First-principles data

Compound	Space group	System	Theory	Remark	Result	experimental value
BN	P-6m2	sheet, 2 layers	vdW-DF-cx	doubtful	average electron effective mass 0.85 m0	-
cubic VNiSi (vanadium nickel silicide)	F-43m	(110) surface, 5.8 Å thick layer	r²SCAN	doubtful	work function 4.5 eV	-
monoclinic CdZnCl2Br2	Cm	-	PBE+D3(BJ)	-	E_form -1.1 eV atom⁻¹	-
hexagonal TaNbN2 (tantalum niobium nitride)	P-6m2	neutral Ta-on-Nb antisite (Ta_Nb), 36-atom supercell	PBEsol	-	mean outward relaxation of the nearest neighbours around the defect -0.011 Å; largest displacement of a host atom 0.013 Å	-
Hf6ZrTiN8	Fm-3m	-	PET-OMat-S (machine-learned potential)	-	mean atomic volume 11 Å3/atom	-
rhombohedral InS (indium sulfide)	R3m	nanosheet, 4L	LDA	-	IP 5.9 eV	-
AlAs (aluminum arsenide)	-	(110)-oriented film, ca. 14 Å thick	PBE	-	IP 5.3 eV	-
rhombohedral EuPbTe2 (europium lead telluride)	R-3m	neutral Pb-on-Eu antisite (Pb_Eu), 28-atom supercell	PBE	-	M_tot per cell 42 Bohr magnetons; maximum local spin moment 6.634 Bohr magnetons	-
trigonal intermetallic PtZnSn2	P-3m1	Pd substituting for Pt (Pd_Pt), site fraction 1/9	PBE	-	unit cell dimension a 4.395 Å; cell length c 5.225 Å; mean distance between the dopant and its 8 nearest neighbours 2.739 Å; relative variation of the volume per atom -0.082 %	-
trigonal Cd2PI	P3m1	(11-20) surface, 6.5 Å thick layer	r²SCAN	-	E_surf 0.3 J m-2	-
trigonal HfZrN2 (hafnium zirconium nitride)	P-3m1	neutral N vacancy defect (Vac_N) (next to 3 Hf and 3 Zr), relative to the pure elements, supercell of 32 atoms	r²SCAN	-	ΔE_f 3.9 eV	-
Sc2S3	Fddd	Pb substituting for Sc (site 2 of 2), 1 in 16	PBEsol	doubtful	M_tot per cell 0.251 Bohr magnetons; maximum local spin moment 0.037 Bohr magnetons	-
SnSiO4	Cmmm	neutral O vacancy (next to 1 Si and 2 Sn), under +2% of biaxial strain in the (001) plane ({001} on the underlying tetragonal axes), 24-atom cell	PBEsol	-	computed largest spacing between adjacent energy levels near the Fermi level 2.127 eV; computed gap between the highest occupied and lowest unoccupied levels 2.127 eV	-
trigonal BeZn2SSe2	P3m1	(11-20) surface, 3.8 Å thick layer	PBEsol+D3(BJ)	-	IP 6.2 eV	-
tetragonal SnSi5 (tin silicide)	I-4m2	neutral Sn vacancy defect (Vac_Sn), 30-atom simulation cell, Si-rich chemical potentials	RPBE	doubtful: it includes the strain energy of another functional's geometry	ΔE_f 1.7 eV	-
C49 TiSi2	Cmcm	(001) surface, 8.9 Å film	PBE	-	work function 4.5 eV	TiSi2 (Fddd): work function 4.53 eV (photoemission in ultrahigh vacuum)